Computed values

CuAlW2O8 [No. 164] by HSE06+BSE → lowest direct exciton binding energy 1.764 eV, EX (lowest bright state) 2.954 eV, strong-absorption edge at α = 10 × 10⁴ cm⁻¹ 2.930 eV
rock-salt ZrN [Fm-3m] by r²SCAN → K0 264 GPa [measured: bulk modulus = 248 GPa]
W2Zr3N5 [No. 187] by SCAN → electronic density of states near the Fermi level (within about 0.2 eV) 0.246 states/eV per atom
CsNa2As [No. 166] by r²SCAN → hole eff. mass (directional harmonic avg.) 0.342 m_e, relative energy E_rel (reference: Pmmn structure) 21.54 meV per atom
tetragonal Rh2CoSb by HSE → magnetization M 0.63 μB/atom [measured: saturation moment per atom = 0.65 μB (tetragonal D0_22 Heusler, single crystal, 2 K, magnetometry)]
PbCdSnSe3 [P3m1] by PET-OMAD-S (machine-learned potential) (remark: without LO-TO splitting) → highest optical phonon frequency at Γ 167 cm⁻¹
AgCu4NiSn2 [No. 25] by MS1 → calculated E_gap 0.00 eV
Ca4SnTe5 [I4/mmm] by HSE → calculated minimum direct band gap 0.995 eV
PtZr3S6Se2 [R-3m] by vdW-DF2 → calculated E_gap 0.15 eV
Y2MoCo2 [No. 71] by vdW-DF-cx → electronic density of states near the Fermi level (within about 0.2 eV) 0.883 states/eV per atom
Sc3CoPt2 [No. 123] by MACE-MPA-0 (machine-learned potential) → VRH shear modulus G 47.38 GPa, Young's modulus (Voigt–Reuss–Hill average) 126.9 GPa, elastic stiffness coefficient c11 176.5 GPa, elastic stiffness coefficient c12 100.0 GPa, elastic stiffness coefficient c13 112.0 GPa, elastic stiffness coefficient c33 189.1 GPa
Fe2PdNi5 [No. 47] by GGA-PBEsol → density 9.472 g/cm³, ⟨dNN⟩ 2.473 angstrom, lattice parameter along the a axis 3.545 angstrom, length of lattice vector b 3.564 angstrom, lattice parameter c 7.099 angstrom, ⟨dNN⟩ (Pd site, 12-fold coordination) 2.545 angstrom